* SnSSe, sheet, on the lattice of TiSSe: PBEsol (remark: doubtful: the gap is so narrow that the bands may be crossed or inverted) computed lowest direct band-gap energy E_dir 1.194 eV
* Sr2NbInO6 (Fm-3m, no. 225), under an applied pressure of 4.5 GPa: LDA computed lowest direct band-gap energy E_dir 3.701 eV
* B2Al3P2As3 (Imm2, no. 44): HSE06 computed lowest direct band-gap energy E_dir 1.117 eV
* HfSnO4 (Cmmm, no. 65): HSE06 computed lowest direct band-gap energy E_dir 3.836 eV
* WSeS (P-6m2, no. 187): PBE+D3(BJ) computed lowest direct band-gap energy E_dir 1.529 eV; vs expt.: WSeS (alloy, P63/mmc): optical gap = 1.77 eV (1 layer, micro-photoluminescence peak)
* Ba2BiTaO6 (R-3, no. 148), +2% (0001) biaxial strain: HSE06@PBE computed lowest direct band-gap energy E_dir 3.596 eV; vs expt.: Ba2BiTaO6 (R-3): band gap = 3.2 eV (film, 40 nm, optical absorption)
* BiAlO3 (R3m, no. 160): GW (G0W0 from PBEsol) computed lowest direct band-gap energy E_dir 3.937 eV
* cubic BaTiO3 (Pm-3m, no. 221): HSE06 computed lowest direct band-gap energy E_dir 3.142 eV; vs expt.: band gap = 3.41 eV (thermal gap from high-temperature equilibrium conductivity (above 600 C), conductivity minimum vs PO2)
* Si2N2O (Cmc21): HSE06 computed lowest direct band-gap energy E_dir 6.527 eV
* delafossite CuAlO2 (R-3m, no. 166): PBEsol computed lowest direct band-gap energy E_dir 2.558 eV
* CdZnSSe (P3m1, no. 156), under an applied pressure of 4 GPa: LDA computed lowest direct band-gap energy E_dir 0.474 eV; vs expt.: Cd0.5Zn0.5S0.5Se0.5 (wurtzite, P63mc): band gap = 2.45 eV (film, 300 K, optical transmission)
* ordered Hf0.75Zr0.25O2 (P-4m2, no. 115): HSE06@PBE computed lowest direct band-gap energy E_dir 6.464 eV
* KAs4O6I (P6/mmm, no. 191), +1% (0001) biaxial strain: PBEsol computed lowest direct band-gap energy E_dir 2.697 eV
* ordered Cd0.5Zn0.5Se (P6_3mc, no. 186), +1.5% (0001) biaxial strain: HSE06@PBE computed lowest direct band-gap energy E_dir 1.611 eV; vs expt.: unstrained Cd0.5Zn0.5Se (alloy, F-43m): band gap = 2.1 eV (experimental value quoted from Adachi's 2009 compilation)
* ordered W0.5Mo0.5Te2 (P-6m2, no. 187): rSCAN computed lowest direct band-gap energy E_dir 0.977 eV
* anatase TiO2 (I4_1/amd, no. 141), +2% (001) biaxial strain: PBE computed lowest direct band-gap energy E_dir 2.287 eV; vs expt.: unstrained TiO2 (anatase, I41/amd): smallest direct gap = 3.5 eV
* BaCaZr2O6 (P4/mmm, no. 123): HSE06@PBE computed lowest direct band-gap energy E_dir 5.492 eV
* Na3PO4 (I-42m, no. 121), at the lattice parameters of Na3VO4: RPBE+U computed lowest direct band-gap energy E_dir 3.780 eV
* YLuSi2O7 (C2), -0.8% uniaxial strain along [001]: HSE06@PBE computed lowest direct band-gap energy E_dir 6.610 eV
* WZ InP: LAK computed lowest direct band-gap energy E_dir 1.383 eV; vs expt.: InP (P63mc): band gap = 1.42 eV (nanostructure, 300 K, photoluminescence)
* NaInTe2 (I4/mcm, no. 140): HSE06@PBE computed lowest direct band-gap energy E_dir 1.492 eV
* HfZrGeSiO8 (I-4), -0.8% biaxial strain in the (001) plane: HSE06@PBE computed lowest direct band-gap energy E_dir 6.404 eV
* ZrSiC2 (P6_3mc, no. 186): HSE06@PBE computed lowest direct band-gap energy E_dir 1.656 eV
* LuGaO3 (P6_3/mmc, no. 194), -3.6% [1-100] uniaxial strain: PBEsol (remark: doubtful) computed lowest direct band-gap energy E_dir 2.941 eV